## SnS, doped with 10^18.75 cm⁻³ Na, grown at 480 °C with anion share 1
HSE (33% exact exchange) defect energies in mass action results
log10 of the holes per cm³: 19.13
log10 of the compensating charge per cm³: 13.63
supersaturation: -0.245 eV

## K4Mo3O10(OH)2 [P1]
DD-r2SCANH with spin-orbit coupling results
theoretical band gap: 7.73 eV

## tetragonal PdAuZnGa [P4/nmm], (100) slab
RPBE results
adsorption energy of C by RPBE: 3.68 eV

## monoclinic sodium stannate [C2/c]
r2SCAN meta-GGA results
volume: 12.0 Å³ per atom

## AcThB2C2 [C2/m], (11-2) surface
r2SCAN meta-GGA results
work function: 2.39 eV

## monoclinic potassium hexachlorohafnate [P21/c]
HSE06 hybrid DFT results
theoretical least direct gap: 5.59 eV

## ThSn3N [R-3m]
DFT (PBE) results
formation energy: -0.60 eV per atom

## tetragonal BaAl4 [I4/mmm], H interstitial
r2SCAN meta-GGA results
binding energy of one added H atom: -0.26 eV
volume that one added H atom takes up: 4.5 Å³
change of the cell's net moment with one H atom added: 0.00 μB

## Th2Ga3 [Cmcm]
DFT (PBE) results
density: 9.37 g/cm³
energy above competing phases: 2 meV/atom
cohesive energy: 4.68 eV/atom
states at Fermi level: 0.57 per eV per atom

## monoclinic SrPb(OH)4 [P2], (001) slab
r2SCAN+rVV10 results
ionization energy: 4.05 eV

## MOF-74(Cd) with 2 out of 6 Cd atoms replaced by Ni and H on the aromatic rings
The DFT code (rVV10) results
binding of PH3: 76.8 kJ/mol
binding of CO2: 43.6 kJ/mol
largest sphere that fits: 11.0 Å
largest sphere that passes: 9.9 Å

## hexagonal Th21As4O36 [P-6], Y atom occupying a Th lattice site
r2SCAN meta-GGA results
room-temperature width of the acceptor's emission band: 0.51 eV
defect's Huang-Rhys factor: 32.9

## orthorhombic MoNiP [Pnma]
r2SCAN meta-GGA results
density: 8.46 g/cm³
cohesive energy: 5.10 eV/atom
states at Fermi level: 0.706 per eV per atom
observed: MoNiP (ordered Fe2P (C22) type, P-62m): density = 8.26 g/cm³ (measured density)

## Al3AsSe3 [Cm]
HSE06+D3 results
formation energy: -0.83 eV per atom

## hexagonal ThRu3Si2 [P6/mmm], (11-21) slab
r2SCAN+rVV10 results
surface energy: 2.18 J/m²

## Ti2W [I4/mmm]
DFT (PBE) results
theoretical band gap: 0.00 eV

## rhombohedral TaAsSeS [R-3m]
r2SCAN meta-GGA results
remark: the magnetic order is undecided
largest atomic moment: 0.34 μB
magnetisation: 0.09 T
size of the spin polarisation at Fermi level: 55 %
lead of parallel spins over the best other order: 0.0 meV per magnetic atom

## hexagonal CaBeSi [P63/mmc]
DFT (PBE) results
density: 2.25 g/cm³
cohesive energy: 3.74 eV/atom
states at Fermi level: 0.28 per eV per atom

## orthorhombic SrYO2Cl [Cmcm]
r2SCAN+rVV10 results
magnetic moment: 0.00 μB per atom

## La3Mg3Ni2Au [Pnma], (001) surface, no spin
r2SCAN meta-GGA results
work function: 2.70 eV

## orthorhombic LiMgTa4O12 [Cmmm], (021) slab
r2SCAN meta-GGA results
surface energy: 1.27 J/m²

## tetragonal barium hydride chloride [P4/nmm]
r2SCAN meta-GGA results
formation energy: -1.86 eV per atom

## zinc-blende ScN [F-43m]
r2SCAN meta-GGA results
volume: 14.4 Å³ per atom
observed: ScN (Fm-3m): volume = 10.94 Å³/atom (diffraction)

## Sr2Pd6Tl [C2/m]
r2SCAN meta-GGA results
volume: 20.5 Å³ per atom

## KIr2GaSi [I4mm]
DFT (PBE) results
magnetic moment: 0.00 μB per atom

## TiN: the TiN(001) surface with 1 Hf, 1 N and 2 H added, structure fde39c
PBEsol results
energy from the start: -0.34 eV

## rhombohedral Li2Cr3VO8 [R-3m]
r2SCAN+U results
magnetic moment: 0.00 μB per atom

## orthorhombic zirconium tetrabromide [Pca21]
HSE06 hybrid DFT results
theoretical least direct gap: 3.86 eV

## Si: silicon with 2 B added and 3 Si removed, in charge state −1, structure 489986
r2SCAN meta-GGA results
energy from the start: -0.38 eV

## PrMgGa [P-62m]
r2SCAN meta-GGA results
formation energy: -0.56 eV per atom

## tetragonal YCuC [P42/mmc], (001) slab
r2SCAN meta-GGA results
work function: 2.00 eV

## trigonal LiBe3AlO5 [P3m1]
r2SCAN meta-GGA results
density: 3.20 g/cm³
energy above competing phases: 21 meV/atom
cohesive energy: 6.03 eV/atom